Calculated properties

vysotskite (PdS) (space group P42/m), +1.2% uniaxial strain along [100] by DFT (r2SCAN) -> volume 17.4 Å^3/atom [observed: unstrained PdS (P42/m): volume = 17.07 Å³/atom (diffraction)]
Mo<sub>2</sub>ScB<sub>6</sub> (space group P6/mmm) by hybrid DFT (HSE06) -> volume 8.8 Å^3/atom
GeSi<sub>2</sub> (space group P-3m1), -1.2% biaxial strain in the (0001) plane by SevenNet-0 (machine-learned potential) -> volume 21.1 Å^3/atom
rhombohedral barium bismuthate (space group R-3), -2% uniaxial strain along [0001] by hybrid DFT (HSE06) -> volume 16.3 Å^3/atom [observed: unstrained BaBiO3 (R-3): volume = 16.52 Å³/atom (diffraction)]
Y2Os2CGe2 (space group C2/m) by DFT (r2SCAN) -> volume 17.6 Å^3/atom
PtTaF6 (space group C2/m), -2.4% biaxial strain in the (100) plane by rev-vdW-DF2 -> volume 15.1 Å^3/atom
Hg5ZnSe5Te (space group P3), +2% biaxial strain in the (0001) plane by DFT (r2SCAN) -> volume 30.0 Å^3/atom
AgHg2InSe4 (space group Fmm2) by PET-MAD-S 1.6 (machine-learned potential) -> volume 28.9 Å^3/atom
Ir<sub>3</sub>Pt<sub>4</sub>W (space group I4/mmm) by PET-OMat-S (machine-learned potential) -> volume 15.2 Å^3/atom
uranium trisilicide (space group Pm-3m), +1% biaxial strain in the (001) plane by LDA+SOC -> volume 15.9 Å^3/atom [observed: unstrained USi3 (Pm-3m): volume = 16.44 Å³/atom (diffraction)]
Pd<sub>8</sub>Ge (space group I4/mmm) by GFN1-xTB (tight binding) (remark: doubtful: it relaxed to a cell whose proportions differ from the given one's by over 8%) -> volume 15.4 Å^3/atom
Rh<sub>2</sub>CrCa (space group P4/mmm), at 6 GPa by OFR2 -> volume 15.3 Å^3/atom